PET-OMAD-S (machine-learned potential) gives RhPtCo3Al10 (Pm) (+1.5% biaxial strain in the (001) plane) an average volume per atom of 15.8 A^3/atom.

PBEsol predicts that the silver zinc gallium sulfide AgZn2GaS4 (Pmn21) has an average volume per atom of 20.2 A^3/atom.

PBEsol predicts that SnGe (Pmma) (at 6 GPa) has an average volume per atom of 26.0 A^3/atom.

MS2 predicts that PbTiO3 (lead titanate) (P4mm) has an average volume per atom of 12.3 A^3/atom. Measurements on PbTiO3 (P4mm) find a volume of 12.62 Å³/atom (298 K, diffraction).

PW91 gives Mg2SSe (F-43m) an average volume per atom of 24.9 A^3/atom.

PBEsol gives the magnesium zinc oxide MgZn2O3 (P63mc) an average volume per atom of 11.9 A^3/atom.

Stillinger-Weber (force field) gives the mercury zinc selenide HgZn3Se4 (P3m1) an average volume per atom of 24.0 A^3/atom.

PBE gives the strontium calcium titanium oxide SrCaTi2O6 (P4/mmm) an average volume per atom of 11.9 A^3/atom.

CHGNet 0.3.0 (machine-learned potential) gives the Mo-Rh-Co-Al compound Mo2RhCoAl4 (R-3m) (pressurized to 12 GPa) an average volume per atom of 13.2 A^3/atom.

PBE+U gives the Eu-Cu-Zn compound EuCu2Zn3 (Pnma) an average volume per atom of 18.2 A^3/atom.

SevenNet-l3i5 (machine-learned potential) predicts that ScLaInAlO6 (R3) has an average volume per atom of 12.1 A^3/atom.

PBE predicts that Ga4AlAs2Sb3 (R3m) has an average volume per atom of 28.1 A^3/atom.

r2SCAN gives the hafnium zirconium nitride Hf3ZrN4 (Pm-3m) an average volume per atom of 11.7 A^3/atom.

PBE predicts that MoP (molybdenum phosphide) (P63/mmc) (uniaxial strain ε = -3% along [1-100]) has an average volume per atom of 14.3 A^3/atom. Experiment gives unstrained MoP (P-6m2) a volume of 14.35 Å³/atom (diffraction).

PET-OMat-S (machine-learned potential) gives the nickel iron antimonide NiFeSb (F-43m) (remark: not the ground state) an average volume per atom of 16.8 A^3/atom.

PET-OMat-S (machine-learned potential) gives K2OsBr6 (Fm-3m) (-1% uniaxial strain along [001]) an average volume per atom of 32.5 A^3/atom. Experimentally, unstrained K2OsBr6 (Fm-3m) has a volume of 30.35 Å³/atom (diffraction).

MACE-MPA-0 (machine-learned potential) gives the gallium carbide Ga4C (R-3m) (-0.5% (0001) biaxial strain) an average volume per atom of 19.3 A^3/atom.

PET-MAD-S 1.6+D3(BJ) (machine-learned potential) gives Tl4Ga4SSe7 (Pm) an average volume per atom of 27.0 A^3/atom.

MACE-MPA-0 (machine-learned potential) predicts that the Mn-Fe-Pt compound MnFePt2 (I-4m2) (uniaxial strain ε = -0.5% along [001]) has an average volume per atom of 14.4 A^3/atom.

r2SCAN predicts that the zirconium tantalum carbide ZrTa2C3 (P-3m1) (+2.4% (0001) biaxial strain) has an average volume per atom of 12.1 A^3/atom.

GFN1-xTB (tight binding) gives TaSi4C5 (P3m1) (-1.5% (0001) biaxial strain) an average volume per atom of 11.5 A^3/atom.

PET-MAD-S 1.6 (machine-learned potential) predicts that AlN (aluminum nitride) (P63/mmc) (uniaxial strain ε = +1.5% along [11-20]) has an average volume per atom of 8.5 A^3/atom. In experiments on unstrained AlN (P63mc), the volume is 10.43 Å³/atom (diffraction).

PBE+U gives Rb3Mn2VO6 (P-1) an average volume per atom of 18.2 A^3/atom.

CHGNet 0.3.0 (machine-learned potential) gives the titanium platinum silicide TiPtSi (F-43m) (uniaxial strain ε = +1% along [001]) an average volume per atom of 17.0 A^3/atom.

r2SCAN predicts that the scandium tin boride Sc3SnB (Pm-3m) (pressurized to 6 GPa) has an average volume per atom of 19.0 A^3/atom. Experimentally, Sc3SnB (Pm-3m) at ambient pressure has a volume of 19.10 Å³/atom (diffraction).

LDA predicts that SnGeO2 (P4/nmm) (-1.5% (001) biaxial strain) has an average volume per atom of 14.6 A^3/atom.

r2SCAN gives β′-AgZn (+1% (001) biaxial strain) an average volume per atom of 15.6 A^3/atom. Experimentally, unstrained AgZn (Pm-3m) has a volume of 15.72 Å³/atom (diffraction).

MACE-MPA-0 (machine-learned potential) gives the magnesium zinc oxide Mg3ZnO4 (Cmmm) (+1.2% (001) biaxial strain) an average volume per atom of 9.9 A^3/atom.

MACE-MPA-0 (machine-learned potential) gives Ruddlesden–Popper bilayer strontium ruthenate (I4/mmm) (uniaxial strain ε = -2.4% along [001]) an average volume per atom of 13.4 A^3/atom. In experiments on unstrained Sr3Ru2O7 (I4/mmm), the volume is 12.96 Å³/atom (diffraction).

PET-OMAD-S (machine-learned potential) gives GeSi4C5 (P3m1) an average volume per atom of 10.7 A^3/atom.

r2SCAN predicts that wurtzite cadmium oxide (P63mc) has an average volume per atom of 16.3 A^3/atom. As measured, CdO (Fm-3m) has a volume of 12.94 Å³/atom (diffraction).

PET-OMat-S+D3(BJ) (machine-learned potential) predicts that the zirconium tin oxide ZrSnO4 (Cmmm) has an average volume per atom of 12.7 A^3/atom.